Simulation summary

## CdAlSbSe (space group R3m, #160)
r2SCAN+rVV10 results
volume per atom: 28.6 A^3/atom

## AgCuZnSiTe4 (space group I-4, #82)
HSE06+D3 results
volume per atom: 27.0 A^3/atom

## BaGeO3 (space group I4_1/a, #88)
HSE06 results
volume per atom: 15.1 A^3/atom

## ScSbTe3 (space group R3m)
r2SCAN+rVV10 results
volume per atom: 31.2 A^3/atom

## orthorhombic perovskite BiInO3 (space group Pna2_1, #33)
r2SCAN results
volume per atom: 14.2 A^3/atom
measured: volume = 13.99 Å³/atom (diffraction)

## Ca6VO8 (space group Fm-3m)
r2SCAN+U results
volume per atom: 13.8 A^3/atom

## Sr2Ni(SeO3)3 (space group P-1, #2)
r2SCAN+U results
volume per atom: 15.0 A^3/atom

## CuSb (space group P63/mmc)
r2SCAN results
volume per atom: 19.3 A^3/atom